At the r2SCAN+rVV10 level, NbMoSe₄ in Pm, monoclinic shows a highest magnetic moment on any atom of 0.32 μ_B, a volume magnetization μ_0M of 0.00 T and a min(E_non-FM) − E_FM of -22 meV per magnetic atom. According to r²SCAN, ThMgCo4 in F-43m has a highest magnetic moment on any atom of 1.39 μ_B, a volume magnetization μ_0M of 0.57 T, an absolute spin polarisation at the Fermi level of 77 % and a min(E_non-FM) − E_FM of 10 meV per magnetic atom. According to r2SCAN+U, Co₁₇VO₂₄ in P-3m1, trigonal (remark: the magnetic order is undecided) has a highest magnetic moment on any atom of 2.46 μ_B, a volume magnetization μ_0M of 0.12 T and a min(E_non-FM) − E_FM of -21 meV per magnetic atom. According to r2SCAN+U, RbFeF6 in R-3 has a highest magnetic moment on any atom of 2.51 μ_B, a volume magnetization μ_0M of 0.00 T and a min(E_non-FM) − E_FM of -1 meV per magnetic atom. According to r2SCAN+U, CuMnF₄ in I4₁md, tetragonal has a highest magnetic moment on any atom of 4.24 μ_B and a volume magnetization μ_0M of 0.62 T. At the r²SCAN level, NaEuAu₃P₂ in R-3m, rhombohedral shows a highest magnetic moment on any atom of 6.86 μ_B, a volume magnetization μ_0M of 0.48 T, an absolute spin polarisation at the Fermi level of 93 % and a min(E_non-FM) − E_FM of 5 meV per magnetic atom. At the r²SCAN level, Sr₂CoO₃F in P-1, triclinic shows a highest magnetic moment on any atom of 2.64 μ_B, a volume magnetization μ_0M of 0.00 T and a min(E_non-FM) − E_FM of -91 meV per magnetic atom. Measurements on Sr2CoO3F (alloy, I4/mmm) find an ordered moment of 3.18 μB (for Co, 3 K, neutron powder diffraction). At the r²SCAN level, KNi₂TeSe in I4mm, tetragonal (remark: the magnetic order is undecided) shows a highest magnetic moment on any atom of 0.78 μ_B, a volume magnetization μ_0M of 0.19 T, an absolute spin polarisation at the Fermi level of 38 % and a min(E_non-FM) − E_FM of 3 meV per magnetic atom.